Calculated properties

Task: estimate the DFT-r2SCAN result for Na2TcPb (F-43m).
Answer: volume 22.7 Å^3/atom

Q: What does DFT-r2SCAN give for MgNb2O4 (P-31m)?
A: The volume is 11.2 Å^3/atom.

Q: What does r2SCAN+rVV10 give for LaBiO2 (C2/m)?
A: The volume is 20.4 Å^3/atom.

Q: What does DFT-r2SCAN give for Sc3PdH4 (P4/mmm)?
A: The volume is 11.2 Å^3/atom.

Task: estimate the r2SCAN+rVV10 result for Zn2AlO2(AsO4) (Cm).
Answer: volume 10.2 Å^3/atom

Q: What does r2SCAN+rVV10 give for CuCdSi3As5 (P21)?
A: The volume is 21.6 Å^3/atom.

Q: What does DFT-r2SCAN give for PbPd2TiO5 (P21/c)?
A: The volume is 13.0 Å^3/atom.

Task: estimate the DFT-r2SCAN result for Ni2TaSi (P63/mmc).
Answer: volume 12.7 Å^3/atom

Task: estimate the DFT-PBEsol result for Lu2VMnC3 (Cm).
Answer: volume 12.5 Å^3/atom

Task: estimate the DFT-r2SCAN result for PtAu2O5 (P-1).
Answer: volume 15.4 Å^3/atom

Task: estimate the DFT-r2SCAN result for Mn3MoN4 (I-43m).
Answer: volume 9.5 Å^3/atom

Q: What does r2SCAN+rVV10 give for NbVS3 (P321)?
A: The volume is 17.1 Å^3/atom.

Task: estimate the r2SCAN+rVV10 result for SrV3NSe4 (C2/m).
Answer: volume 20.1 Å^3/atom

Task: estimate the DFT-r2SCAN result for Sr3GaO2 (Pnma).
Answer: volume 23.1 Å^3/atom

Q: What does DFT-r2SCAN give for Y11Sb5O28 (Pm)?
A: The volume is 13.3 Å^3/atom.

Task: estimate the r2SCAN+rVV10 result for MgSc2WTe6 (P-1).
Answer: volume 28.9 Å^3/atom

Task: estimate the r2SCAN+rVV10 result for nickel monoboride (NiB) (Cmcm).
Answer: volume 7.8 Å^3/atom
In the lab, it shows a volume of 8.02 Å³/atom (diffraction).

Task: estimate the DFT-r2SCAN result for Cu2NiGeS4 (Fmm2).
Answer: volume 18.0 Å^3/atom

Task: estimate the r2SCAN+rVV10 result for TiSnWO7 (P21).
Answer: volume 11.6 Å^3/atom

Task: estimate the r2SCANh result for cesium auride oxide (Cs3AuO) (P63/mmc).
Answer: volume 37.8 Å^3/atom
Experimentally, Cs3AuO (P63/mmc) has a volume of 37.49 Å³/atom (diffraction).

Q: What does DFT-r2SCAN give for Fe5PdGa6 (Immm)?
A: The volume is 13.2 Å^3/atom.

Task: estimate the DFT-r2SCAN result for Y2Mn3Ge (R-3m).
Answer: volume 19.7 Å^3/atom

Task: estimate the DFT-r2SCAN result for YZn4Ge2 (P42/mnm).
Answer: volume 17.4 Å^3/atom

Q: What does DFT-r2SCAN give for Ba3NiTe4 (P-6m2)?
A: The volume is 46.4 Å^3/atom.

Task: estimate the r2SCAN+U+rVV10 result for FeScSb2O6 (Pc).
Answer: volume 13.9 Å^3/atom

Task: estimate the DFT-r2SCAN result for CuPtCr3Te4 (P3m1).
Answer: volume 24.4 Å^3/atom

Q: What does r2SCAN+rVV10 give for ZrRu2O7 (P2/c)?
A: The volume is 10.7 Å^3/atom.

Q: What does r2SCAN+D4 give for ZrPtGe (Pnma)?
A: The volume is 17.0 Å^3/atom.
In the lab, ZrPtGe (Pnma) shows a volume of 16.91 Å³/atom (295 K, diffraction).

Q: What does r2SCAN+rVV10 give for Pd2SnBi2 (Cmc21)?
A: The volume is 22.6 Å^3/atom.

Task: estimate the DFT-r2SCAN result for Fe2AsSe3 (Pm).
Answer: volume 16.5 Å^3/atom

Task: estimate the DFT-r2SCAN result for LiBa3RuNb4O15 (Cm).
Answer: volume 13.2 Å^3/atom

Q: What does r2SCAN+U+rVV10 give for InCrBr7 (P-1)?
A: The volume is 29.7 Å^3/atom.